DFT-PBE predicts that CdZnTe₂ (space group R3m) (-1.2% biaxial strain in the (0001) plane) has a strain component in the direction normal to (0001) of 0.818 %.
DFT-PBEsol gives HfGeO₄ (space group P4̄2₁m) (on the lattice of HfTiO4) a nearest-neighbor distance averaged over all atoms of 1.950 Å and an avg. NN distance at the Ge site (6 neighbors) of 1.951 Å.
As measured, Fe3C (Pnma) has a band gap of 0 eV (a metal, no gap). DFT-PBE predicts that Fe₃C (space group Pnma) has a computed energy band gap of 0.0 eV.
MACE-MPA-0 (machine-learned potential) predicts that Li₄CdGeO₄ (space group C2/m) (remark: without LO-TO splitting) has an ω_max(Γ) of 627 cm⁻¹.
DFT-PBE gives BiSi₂TaO₈ (space group I4̄m2) a formation energy of -2.4 eV per atom.
GLLB-SC predicts that WMoTe₄ (space group P6̄m2) has a directionally averaged hole effective mass (harmonic mean) of 0.527 mₑ.
PET-MAD-S 1.6 (machine-learned potential) predicts that K₂SnBr₃I₃ (space group Fmm2) has an atomic volume of 38 Å³ per atom.
PBE0 gives Sc₃GaO₆ (space group R3) (at 5 GPa) a computed smallest direct gap of 6.812 eV.
DFT (r2SCAN) predicts that NaAuHg (space group P6̄m2) has an atomic volume of 22 Å³ per atom.
In the lab, BiTeCl (P63mc) shows a band gap of 0.77 eV (an absorption edge that doping may raise slightly, at 5 K, by infrared transmission, on thin flakes). r²SCAN+D3(BJ) gives BiTeCl (space group P6₃mc) (-0.75% uniaxial strain along [0001]) a computed energy band gap of 1.5 eV.
DFT-PBEsol gives 4H-C (+1.6% uniaxial strain along [0001]) a mean transverse normal strain of -0.049 %.
DFT-PBEsol predicts that Li₈GeO₆ (space group R3̄) (remark: without LO-TO splitting) has an ω_max(Γ) of 653 cm⁻¹.